First-principles data

PBE predicts that AlGaIn2N4 (Pm, No. 6) (biaxial ε_∥ = +2%, (010) plane) has a longest N–neighbour distance in the first coordination sphere of 2.232 Å and a strain perpendicular to the (010) plane of -1.264 %.
GFN1-xTB (tight binding) predicts that MoNbS8W2 (P3m1, No. 156) has a min. optical phonon freq. at Γ (imag. as negative) of 10.65 cm^-1.
PBE predicts that CdHgS2 (R3m, No. 160) has a lattice parameter along the a axis of 4.217 Å, a cell parameter along the c axis of 20.61 Å, a mass per unit volume of 5.920 g cm⁻³ and an average nearest-neighbor distance of 2.575 Å.
PBE+D3(BJ) predicts that CaZnO2 (C2/m) (remark: doubtful: it includes the strain energy of another functional's geometry) has a ΔH_f of -2.20 eV per atom.
PBE predicts that wurtzite GaN has a mean atomic volume of 12.2 Å³/atom. Experiment gives GaN (P63mc) a volume of 11.52 Å³/atom (diffraction).
PBEsol predicts that an atomically thin sheet of Cd2Cl6Zn has a conduction band minimum below the vacuum level of 4.03 eV.
AM05 gives Cd2SSe (P63mc) (on the lattice of Hg2SSe) a theoretical energy gap of 0.65 eV.
PBEsol gives Al8As5P3 (R3m, No. 160) (biaxial ε_∥ = +2%, (0001) plane) a reciprocal of the direction-averaged inverse hole effective mass of 0.268 m₀, a strain energy of 8.805 meV/atom and an average in-plane normal stress (+ tensile, − compressive) of 3.169 GPa.
PBEsol predicts that Sr3Nb2SnO9 (P4/mmm) has a mean atomic volume of 13.1 Å³/atom.
MS2 predicts that STe7Ti4 (P3m1, No. 156) (at the lattice parameters of Mo4STe7) has a theoretical energy gap of 0.00 eV.
PBE predicts that F4Na3Rb (Pm-3m, No. 221) has an electron band mass of 0.55 m₀.
r²SCAN+rVV10 gives PbSn (Fm-3m, No. 225) a near-Fermi-level density of states (DOS, window half-width ≈ 0.2 eV) of 0.564 states/eV per atom.
PBE+D3(BJ) gives Cl6TiV (P-31m, No. 162) (+0.8% [0001] uniaxial strain) an average Poisson strain of -0.119 %.
PBE gives Si2GeSn (R3m) (-1.5% uniaxial strain along [11-20]) a mean atomic volume of 24.6 Å³/atom.
LDA gives Ag2HgSiTe4 (I-42m, No. 121) a min. optical phonon freq. at Γ (imag. as negative) of 21.77 cm^-1.
PBEsol gives InGaP2 (P3m1) a theoretical direct band gap of 0.515 eV. As measured, Ga0.5In0.5P (alloy, F-43m) has a band gap of 1.9 eV (298 K, direct, random alloy (disordered Ga/In)).